DFT results

ordered NiSi0.25Ge0.75 (Cm, #8), ε = -2.4% along [100], all other strain components zero; DFT-PBEsol; calculated E_gap: 0.0 eV
MgFe6Ge6 (P6/mmm, #191); DFT-PBE; largest single-site spin moment (m_max): 1.670 μB [experiment: ordered moment = 1.59 μB (for Fe, powder neutron diffraction)]
Sr6N2BiP (Fm-3m); PET-OMAD-S (machine-learned potential); G_VRH: 43.45 GPa; E_Hill: 97.77 GPa; single-crystal elastic constant C11: 112.1 GPa; single-crystal elastic constant C12: 9.15 GPa; single-crystal elastic constant C44: 38.79 GPa; νH: 0.125
Cd5HgS3Te3 (P3m1, #156), (11-20) in-plane biaxial strain of +1%; MACE-MPA-0 (machine-learned potential); elastic strain energy: 1.158 meV per atom; average in-plane stress (tensile positive): 0.588 GPa
wurtzite CdSe; DFT-PBEsol; G_VRH: 15.15 GPa; E_Hill: 41.47 GPa; single-crystal elastic constant C11: 74.07 GPa; single-crystal elastic constant C12: 45.24 GPa; single-crystal elastic constant C13: 38.22 GPa [experiment: shear modulus = 15.3 GPa, Young's modulus = 50 GPa, C11 = 74.1 GPa, C12 = 45.2 GPa (hexagonal, point group 6mm, single crystal), C13 = 39.3 GPa (hexagonal, single crystal, constant electric field)]
TiNiCu2Al8 (P422, #89), (110) in-plane biaxial strain of +1.2%; DFT-PBEsol; strain along the (110) plane normal: -1.318 %
AlN, two-dimensional crystal, under an in-plane biaxial strain of -0.8%; PET-OMat-S (machine-learned potential); lowest optical phonon frequency at Γ (imaginary shown as negative): 369.4 cm^-1
LaLiGa3 (I-4m2, #119), lattice fixed to that of LaCuGa3; DFT (LDA); calculated E_gap: 0.0 eV
VReSe4 (P-6m2); revPBE; magnetic moment per atom: 0.1 μ_B/atom
Zn3GeO4 (R3m, #160); rVV10; formation energy per atom: -1.4 eV/atom
In2AsP (P3m1), -1% biaxial strain in the (0001) plane; HSE06@PBE; calculated smallest valence-to-conduction band gap at the same k-point: 0.704 eV
HfGeSi (Fdd2); DFT-r2SCAN; density of states within about 0.2 eV of the Fermi energy: 0.284 states/eV per atom